Computed values

r2SCAN+U+rVV10 predicts that Tl2W2O7 (space group P21/c) has an average volume per atom of 15.0 Å^3/atom.
r2SCAN meta-GGA gives Ni2BaP4 (space group Cccm) a γ (most stable face and termination) of 0.47 J m-2.
an optimally tuned hybrid (PBE-based) predicts that CsVO6S (space group Pbcm) has a tuned percentage of short-range HF exchange of 37.5 % and a spatial spread of the Wannier orbital on which the hybrid functional is tuned of 0.85 Å².
HSE06 hybrid DFT predicts that Zn4B6O13 (space group I-43m) has a calculated band gap of 5.44 eV. Experiment gives it a band gap of 5.71 eV (UV cutoff edge in transmission).
r2SCAN, for its lowest face gives V7Te (space group Im-3m) a surface energy of 1.28 J m-2 and a work function of 3.78 eV.
r2SCAN meta-GGA predicts that Al6Co8NaSb2 (space group P4/mmm) has a calculated band gap of 0.00 eV.
r2SCAN+U gives InNi7Ag23KF48 (space group P-1) an average volume per atom of 13.7 Å^3/atom.
r2SCAN+U predicts that NiCr2O7 (space group P21) has a calculated direct band gap of 2.38 eV.
r2SCAN meta-GGA predicts that ZnTi2Sb3 (space group P4_2/nmc) has an average volume per atom of 20.3 Å^3/atom.
r2SCAN meta-GGA predicts that ZnPd7Ca2P3 (space group I-4m2) has a heat of formation of -0.84 eV per atom.
r2SCAN+U+rVV10 gives La2Cu3O6 (space group Cmmm) a maximum atomic magnetic moment μ_max of 0.61 Bohr magnetons, a saturation magnetisation μ_0M_s of 0.00 T, an abs((N_↑ − N_↓)/(N_↑ + N_↓)) at EF of 0.00 % and a lowest energy among non-FM spin configurations, referenced to FM of -83 meV per magnetic atom.
r2SCAN meta-GGA gives neutral v_O in Ir2Nd2O7 (space group P2_1) (remark: 4f moments left out) a total magnetic moment change ΔM upon vacancy formation of -0.08 Bohr magnetons.
r2SCAN meta-GGA predicts that PbLa2ZrO7 (space group Imma) has an average volume per atom of 14.8 Å^3/atom.
HSE06 hybrid DFT predicts that HfSc2O5 (space group C2/c) has a calculated direct band gap of 5.95 eV and a calculated band gap with SOC of 5.83 eV.
r2SCAN meta-GGA gives Co2TmSi2 (space group I4/mmm) (elements: metals) a minimum site-exchange energy of two unlike atoms of 2.84 eV.
r2SCANh predicts that In12ZnEuSe7S7 (space group P3) has a r2SCANh band gap of 1.25 eV.